Computed values

SrZn3(100) surface (space group Pmmn), film 10.7 angstroms in thickness; HISS; calculated band gap: 0.00 eV
ScNiSn (space group P-62m), (10-10) surface, 12.3 Å film; r²SCAN; calculated band gap: 0.00 eV
LaAs2 (space group P21/c), (010) surface, 10.2 Å film; HSE06; calculated band gap: 0.00 eV
MgAuBiTe3(100) surface (space group P21/m), film 8.4 angstroms in thickness; HSE12s (remark: doubtful: the smearing may have much effect on the result); calculated band gap: 0.00 eV
Pb2O3(001) surface (space group Pnma), film 11.7 angstroms in thickness; PBEsol (remark: doubtful: the cells may differ in a second way, such as a distortion that only some of them made, so their differences needn't come from the stated change); calculated band gap: 0.88 eV
TaCrN(10-10) surface (space group P31m), film 4.4 angstroms in thickness; HSE06; calculated band gap: 0.00 eV
SrSn2Te3(11-20) surface (space group P-3m1), film 4.5 angstroms in thickness; HISS; calculated band gap: 2.47 eV
Y5NiAu4(101) surface (space group P4/mmm), film 10.3 angstroms in thickness; HSE06; calculated band gap: 0.00 eV
Ir4AgCu (space group Amm2); PBEsol; calculated band gap: 0.00 eV
IrRhGe4 (space group I41/amd), (010) surface, 8.3 Å film; r²SCAN; calculated band gap: 0.00 eV
Cs5AuP2 (space group R-3m); r²SCAN; calculated band gap: 0.96 eV
MgInAl (space group P4/nmm); HSE06; calculated band gap: 0.00 eV
Mg5In2Sn2, slab model of the (001) surface, approximately 12 Å thick, indexed in the ordered unit cell, with Cd on the outermost In sites; HSE06; calculated band gap: 0.00 eV
HfTa3Si2(110) surface (space group Fmm2), film 6.6 angstroms in thickness; r²SCAN; calculated band gap: 0.00 eV
Sc5CuSe6S2 (space group R3m); B1WC; calculated band gap: 1.98 eV
Ti3Ru(110) surface (space group P4/mmm), film 4.3 angstroms in thickness; HSE06; calculated band gap: 0.00 eV
In6Al2Sb5PAs2 (space group Imm2); SCAN0; calculated band gap: 1.12 eV
Ti2ZnAl3, (100) film, about 8 Å thick (on the ordered crystal's own axes), with In for the outermost Al; r²SCAN; calculated band gap: 0.00 eV
Mn3Co (space group Fm-3m); r2SCAN+rVV10; calculated band gap: 0.00 eV
YRhAu2 (space group I4/mmm); LDA; calculated band gap: 0.00 eV
Mg3Y2Au4 (space group P-3m1), (10-10) surface, 8.2 Å film; MS0; calculated band gap: 0.00 eV
Mn3Fe(100) surface (space group I4/mmm), film 3.5 angstroms in thickness; HSE06; calculated band gap: 0.00 eV
AlGaGe2Se2 (space group P2/m); r2SCAN+rVV10; calculated band gap: 0.90 eV
cubic CoSe2; r²SCAN; calculated band gap: 0.00 eV; vs experiment: band gap = 0 eV (a metal, no gap)
BaAuSbTe3(010) surface (space group P21/m), film 4.4 angstroms in thickness; HSEsol; calculated band gap: 1.38 eV
Ga3Al2NP4 (space group Cm); HSE06; calculated band gap: 1.68 eV
NbMoO4 (space group I-4m2), (100) surface, 4.0 Å film; HSE06; calculated band gap: 0.00 eV
Pb2SeTe(110) surface (space group P2/m), film 3.8 angstroms in thickness; HSE12; calculated band gap: 1.19 eV; vs experiment: bulk PbSe0.5Te0.5 (alloy, Fm-3m): band gap = 0.3 eV (300 K, optical gap)
Cd5STe2Se2 (space group Cm); PBEsol; calculated band gap: 0.00 eV
Sc3CuO (space group Cmcm); HSE06; calculated band gap: 0.00 eV
RbLiCd3O4(010) surface (space group Cm), film 3.7 angstroms in thickness; HSE06; calculated band gap: 2.61 eV
InAl2NAs2 (space group P3m1), (11-20) surface, 7.7 Å film; HSE06; calculated band gap: 1.66 eV